{"formula": "orthorhombic In3 S4", "sg": "#65", "xc": "r²SCAN-L", "D(E) averaged from about 0.2 eV below to about 0.2 eV above EF [states/eV per atom]": 0.139}
{"formula": "orthorhombic ordered Mg0.4Zn0.6O", "sg": "#44", "xc": "BLYP", "me* [mₑ]": 0.26}
{"formula": "cubic Cu3Sb (tricopper antimonide)", "sg": "#221", "xc": "MS-PBEl", "E_f [eV/atom]": 0.05, "experiment": "Cu3Sb (phase not stated): formation enthalpy = -2.5 kcal/mol, or -0.0271 eV/atom (298 K)"}
{"formula": "Cu4AgAl5", "sg": "P4/mmm", "case": "-1.2% uniaxial strain along [110]", "xc": "r²SCAN", "remark": "doubtful: the k-mesh, or the interpolation on it, may be too coarse", "lattice parameter along the a axis [angstrom]": 2.799, "length of lattice vector c [angstrom]": 17.50, "minimum first-shell distance around Cu [angstrom]": 2.571, "distance from copper to the furthest atom in its first coordination sphere [angstrom]": 2.799, "⟨ε⊥⟩ [%]": 0.398}
{"formula": "monoclinic B6 Cr1 Nb1 Ta4", "sg": "#10", "xc": "PET-OMat-S (machine-learned potential)", "E_f [eV/atom]": -0.51}
{"formula": "tetragonal Ru3 V2", "sg": "#139", "xc": "MACE-MPA-0 (machine-learned potential)", "lowest optical phonon frequency at Γ (imaginary shown as negative) [cm-1]": 43.37}
{"formula": "Co2Pt2Cu3", "sg": "C2/m", "xc": "EAM (force field)", "lowest optical phonon frequency at Γ (imaginary shown as negative) [cm-1]": 70.47}
{"formula": "tetragonal Au4 Mg1 P2", "sg": "#136", "xc": "GGA-PBEsol", "E_f [eV/atom]": -0.07}
{"formula": "orthorhombic Br4 Cs2 I2 Ti1", "sg": "#71", "xc": "PET-OMat-S (machine-learned potential)", "atomic volume [Å³/atom]": 41.0}
{"formula": "rhombohedral Ag1 I1 Mg2 O6", "sg": "#146", "case": "R3 configuration, 88% heteroatomic pairs", "xc": "HSE", "remark": "doubtful: it includes the strain energy of another functional's geometry", "E_f [eV/atom]": -1.31}
{"formula": "tetragonal Ba1 Rh1 Ru1 Sn2", "sg": "#129", "xc": "GGA-PBEsol", "589 nm reflectivity [%]": 57.81, "optical constant k at λ = 589 nm": 3.246, "refractive index at 193 nm": 1.903, "optical constant k at λ = 193 nm": 1.728}
{"formula": "tetragonal Au2 Ti1 Zn1", "sg": "#123", "xc": "GGA-PBEsol", "calculated electronic band gap [eV]": 0.00}
{"formula": "orthorhombic Au4 Li1", "sg": "#71", "xc": "r²SCAN+rVV10", "D(E) averaged from about 0.2 eV below to about 0.2 eV above EF [states/eV per atom]": 0.269}
{"formula": "monoclinic C24H12 (coronene)", "sg": "#14", "xc": "r²SCAN+D3(BJ)", "lowest optical phonon frequency at Γ (imaginary shown as negative) [cm-1]": 37.01}
{"formula": "triclinic Ag1 O6 V2", "sg": "#2", "case": "6 GPa", "xc": "r²SCAN", "largest local spin magnetic moment μ_spin [μB]": 0.068}
{"formula": "orthorhombic Fe1 Ru1 Zn6", "sg": "#63", "case": "+0.75% [010]/[001] shear strain", "xc": "r²SCAN", "D(E) averaged from about 0.4 eV below to about 0.4 eV above EF [states/eV per atom]": 0.275, "largest local spin magnetic moment μ_spin [μB]": 2.485, "strain energy [meV/atom]": 0.204, "shear stress component [GPa]": 0.652}
{"formula": "rhombohedral ordered PbCdS1.5Te0.5", "sg": "#160", "xc": "HSE", "atomic volume [Å³/atom]": 32.0}
{"formula": "hexagonal Cu1 Pb1 Sr1", "sg": "#194", "xc": "HSE", "remark": "doubtful: it relaxed to a cell whose proportions differ from the given one's by over 8%", "atomic volume [Å³/atom]": 28.4}
{"formula": "Cu2ZnGeSTe3", "sg": "Amm2", "xc": "SOGGA11", "remark": "doubtful: it relaxed to a cell whose proportions differ from the given one's by over 8%", "D(E) averaged from about 0.4 eV below to about 0.4 eV above EF [states/eV per atom]": 0.367}
{"formula": "rhombohedral In1 K1 Se2", "sg": "#166", "case": "constrained to the AgInSe2 lattice", "xc": "HSE", "calculated minimum direct energy gap [eV]": 2.875, "Hill shear modulus [GPa]": 32.45, "Hill-averaged Young's modulus [GPa]": 86.90, "elastic modulus C11 [GPa]": 132.8, "elastic modulus C12 [GPa]": 67.17, "elastic modulus C13 [GPa]": 75.85, "experiment": "In1 K1 Se2 (C2/c): optical gap = 2.71 eV (at an unstated temperature, from a Tauc plot of absorption, on a film)"}
{"formula": "β-plutonium sesquioxide", "xc": "LDA+U", "largest local spin magnetic moment μ_spin [μB]": 5.081, "experiment": "ordered moment = 0.6 μB (for Pu, below 19 K, by neutron diffraction, on a polycrystal)"}
{"formula": "tetragonal Cd2 In1 Na1 S4", "sg": "#121", "case": "constrained to the AgCd2InS4 lattice", "xc": "GGA-PBEsol", "K0 [GPa]": 61}
{"formula": "tetragonal Br1 Cs2 F6 Fe1", "sg": "#139", "xc": "MACE-MPA-0 (machine-learned potential)", "atomic volume [Å³/atom]": 20.7}
{"formula": "monoclinic C5H10N2O5", "sg": "#15", "case": "0.5 GPa", "xc": "GW (G0W0@PBEsol)", "calculated minimum direct energy gap [eV]": 7.932}
{"formula": "MgAg2GeS4", "sg": "I-42m", "xc": "AM05", "harmonic mean of the directional hole effective masses [mₑ]": 0.405}
{"formula": "tetragonal Fe1 Rh1 Si2 Sr2", "sg": "#115", "xc": "GAM", "D(E) averaged from about 0.2 eV below to about 0.2 eV above EF [states/eV per atom]": 0.717}
{"formula": "Cd2LaRh", "sg": "Cmcm", "case": "+1% uniaxial strain along [010]", "xc": "GGA-PBEsol", "atomic volume [Å³/atom]": 21.9}
{"formula": "GaB4As3PSb", "sg": "P1", "case": "at 3 GPa", "xc": "mTASK", "harmonic mean of the directional hole effective masses [mₑ]": 0.198}
{"formula": "tetragonal Co1 Ir9 Ru2", "sg": "#123", "case": "+1% (100) biaxial strain", "xc": "GGA-PBEsol", "remark": "doubtful", "largest local spin magnetic moment μ_spin [μB]": 0.716}
{"formula": "monoclinic Pb2 Se4 Sn1 Zn1", "sg": "#6", "case": "constrained to the Pb2SnZnS4 lattice", "xc": "GGA-PBEsol", "median optical transition energy [eV]": 3.210}
{"formula": "trigonal Ge2 S2 Sn1 Te1", "sg": "#164", "xc": "HSE", "calculated electronic band gap [eV]": 0.23}
{"formula": "trigonal Ba1 Sn2 Te3", "sg": "#164", "case": "uniaxial [0001] strain of -1.2%", "xc": "HSE", "⟨ε⊥⟩ [%]": 0.439}